formula & space group & system & functional & result & experiment \\
\hline
HgCd$_2$S$_2$Se & R3m & - & SCAN0 & calculated E$_g$ (direct) 1.704 eV & - \\
ScInSe$_2$ & R$\bar{3}$m & constrained to the DyInSe$_2$ lattice & HSE & calculated E$_g$ (direct) 1.453 eV & - \\
Ca₂UP₂O₁₀ & C2/m, No. 12 & - & r²SCAN & calculated E$_g$ (direct) 2.261 eV & - \\
Si3Ge5O16 & P1 & at 3 GPa & HSE & calculated E$_g$ (direct) 6.231 eV & - \\
KZnP & P$\bar{6}$m2 & constrained to the RbZnP lattice & HSE & calculated E$_g$ (direct) 1.208 eV; shear modulus (VRH average) 20.95 GPa; VRH Young's modulus 51.06 GPa; second-order elastic constant C$_{11}$ 105.1 GPa; second-order elastic constant C$_{12}$ 29.59 GPa; second-order elastic constant C$_{13}$ -0.30 GPa & - \\
C$_5$H$_4$Br$_2$OS$_2$ & C2/c & under 4 GPa & GW (G₀W₀@PBE) & calculated E$_g$ (direct) 3.577 eV & - \\
Ca$_2$ZnO$_3$ & P$\bar{3}$m1 & - & LC-ωPBE & calculated E$_g$ (direct) 10.40 eV & - \\
La$_2$MoO$_6$ & I$\bar{4}$2m & under 12 GPa & r²SCANh & calculated E$_g$ (direct) 4.746 eV; median photon energy hν for optical transitions 9.422 eV & La2MoO6 (I-42m) at ambient pressure: band gap = 3.65 eV (powder, absorption edge from reflection spectrum) \\
InGaN$_2$ & P$\bar{3}$m1 & constrained to the InAlN$_2$ lattice & HSE & calculated E$_g$ (direct) 2.064 eV; m$_h$* (harmonic average over directions) 0.579 m₀ & In0.5Ga0.5N (alloy, wurtzite, P63mc): band gap = 1.75 eV (film, 295 K, optical absorption) \\
Hg$_2$BeSeTe$_2$ & P3m1 & - & PBE0 & calculated E$_g$ (direct) 1.060 eV & - \\
Zn2LaBiO6 & R-3 & - & GW (G₀W₀@r²SCAN) & calculated E$_g$ (direct) 3.743 eV & - \\
C$_{15}$H$_{10}$O$_2$ & P$\bar{1}$ & under 3 GPa & GW (G₀W₀@PBEsol) & calculated E$_g$ (direct) 3.084 eV & - \\
C$_{18}$H$_{12}$N$_4$ & P$\bar{1}$ & under 0.5 GPa & HISS & calculated E$_g$ (direct) 2.540 eV & - \\
Sr$_2$Ca$_2$Sb$_2$S & I4/mmm & - & r²SCAN & calculated E$_g$ (direct) 1.464 eV & - \\
C$_{26}$H$_{12}$S$_8$ & P$\bar{1}$ & under 2 GPa & HSE06+D3(BJ) & calculated E$_g$ (direct) 1.794 eV & - \\
Ag2HgSnSTe3 & Cc & - & HISS & calculated E$_g$ (direct) 0.679 eV; m$_h$* (harmonic average over directions) 0.271 m₀ & - \\
In2ZrSnF10 & C2/m & - & HSE & calculated E$_g$ (direct) 3.467 eV & - \\
monoclinic Cu₄Ge₂TeSSe₄ & Cm & (010)-plane biaxial strain: -2% & HSE & calculated E$_g$ (direct) 0.982 eV; E$_{strain}$ 6.423 meV/atom; average of the two in-plane principal stresses (tension taken as positive) -2.274 GPa & - \\
Cd$_2$HfZrN$_4$ & P2/m & constrained to the Mg$_2$HfZrN$_4$ lattice & r²SCAN & calculated E$_g$ (direct) 2.462 eV & - \\
CsRb2CdF5 & Immm & -1.5% biaxial strain in the (100) plane & r²SCAN & calculated E$_g$ (direct) 5.253 eV & - \\
C$_9$Fe$_3$O$_9$Te$_2$ & P$\bar{1}$ & under 1 GPa & B1WC & calculated E$_g$ (direct) 2.837 eV & - \\
chalcopyrite MgSiN$_2$ & - & (001) biaxial strain, ε$_∥$ = +2.4%, ε$_⊥$ = 0 & HSE06@PBE & calculated E$_g$ (direct) 4.945 eV & MgSiN2 (Pna21): smallest direct gap = 6.35 eV (film, optical transmittance) \\
wurtzite InSb & - & strained +2.25% in shear between [11$\bar{2}$0] and [0001] & HSE & calculated E$_g$ (direct) 0.317 eV & unstrained InSb (ZnS type, F-43m): band gap = 0.17 eV (298 K) \\
CsTaSb2O8 & C2/m & on the lattice of CsTaAs2O8 & GGA-PBEsol & calculated E$_g$ (direct) 2.471 eV & - \\
Mg$_2$C$_3$ & Pnnm & (001) biaxial strain, ε$_∥$ = +2%, ε$_⊥$ = 0 & rSCAN & calculated E$_g$ (direct) 2.799 eV & - \\
Na$_3$TaF$_8$ & C2/c & -1% (100) biaxial strain & evGW0@r²SCAN & calculated E$_g$ (direct) 10.10 eV & - \\
GaBiTa$_2$O$_8$ & Cm & - & LDA & calculated E$_g$ (direct) 2.733 eV & - \\
GaPbIO$_6$ & P312 & - & QSGW & calculated E$_g$ (direct) 5.050 eV & - \\
CuScF$_4$ & P$\bar{4}$3m & under 4 GPa & HSE & calculated E$_g$ (direct) 2.800 eV & - \\
Ba$_2$HfSnS$_6$ & Pmn2$_1$ & - & HSE & calculated E$_g$ (direct) 2.201 eV & - \\
Mo3S5Se & P3m1 & - & DD-r²SCANH & calculated E$_g$ (direct) 1.641 eV & - \\
Pb$_2$Sn$_3$O$_8$ & C2/m & constrained to the Ca$_2$Sn$_3$O$_8$ lattice & RS-DDH & calculated E$_g$ (direct) 3.719 eV & - \\